Task: estimate the AM05 result for Nb5In in P4/mmm, #123 (+1.2% biaxial strain in the (001) plane).
Answer: mean atomic volume 18.2 Å³ per atom

Task: estimate the r2SCAN+D3(BJ)-ATM result for ZnS in R3m, #160 (+3% biaxial strain in the (0001) plane).
Answer: mean atomic volume 20.2 Å³ per atom
Measurements on unstrained ZnS (16-layer polytype, P63mc) find a volume of 19.78 Å³/atom (diffraction).

Task: estimate the DFT-r2SCAN result for CuHg2AlSe4 in I-42m, #121.
Answer: mean atomic volume 25.3 Å³ per atom

Task: estimate the DFT-r2SCAN result for chalcopyrite MgSiP2.
Answer: mean atomic volume 20.9 Å³ per atom
In experiments on MgSiP2 (I-42d), the volume is 20.65 Å³/atom (diffraction).

Task: estimate the PET-OMat-S (machine-learned potential) result for TaWNb2C4 in P3m1, #156.
Answer: mean atomic volume 11.4 Å³ per atom

Task: estimate the PET-MAD-S 1.6 (machine-learned potential) result for BeZn3STe3 in R3m, #160.
Answer: mean atomic volume 24.6 Å³ per atom

Task: estimate the DFT (LDA) result for BaCuSn2Ge in I4mm, #107.
Answer: mean atomic volume 23.6 Å³ per atom

Task: estimate the DFT-HSE06 result for Ca6SeTe3S2 in C2, #5.
Answer: mean atomic volume 28.3 Å³ per atom

Q: What does r2SCAN+rVV10 give for Ta3WCo2 in Fmm2, #42 (+1.5% biaxial strain in the (001) plane)?
A: The mean atomic volume is 15.0 Å³ per atom.

Task: estimate the PET-MAD-S 1.6+D3(BJ) (machine-learned potential) result for Cd2MgZn3S2Se4 in P1, #1.
Answer: mean atomic volume 23.6 Å³ per atom

Task: estimate the AM05 result for Hg2STe in P3m1.
Answer: mean atomic volume 30.5 Å³ per atom

Q: What does DFT (LDA) give for Ti10CdIn in C2/m, #12 (-1% uniaxial strain along [100])?
A: The mean atomic volume is 16.6 Å³ per atom.